DFT results

At the r2SCAN level, the C_N defect (next to 6 Ti) in tetragonal Ti2HfN3 (P4/nmm) (1 in 24) shows a unit-cell parameter a of 3.081 Å, a c-axis length of 13.06 Å, a mean dopant–neighbour distance over the 6 closest atoms of 2.123 Å and a relative change in volume per atom of 0.216 %.

At the r2SCAN level, TaV3O10 (P1) shows a calculated density of 5.451 g/cm³, a mean nearest-neighbour (NN) spacing of 1.746 Å, a unit-cell parameter a of 4.718 Å, a cell parameter along the b axis of 5.369 Å, a c-axis length of 6.511 Å and a Ta–neighbour distance averaged over the 6 closest atoms of 1.994 Å.

According to rev-vdW-DF2, As2OSe2 (C2/m) has a ΔHf of -0.4 eV per atom.

In the lab, WSSe (P3m1) shows an optical gap of 1.9 eV (film, 1 layer, 0 K, photoluminescence). At the HSE06+D3 level, orthorhombic WSSe (Pnnm) shows a calculated E_gap of 1.6 eV.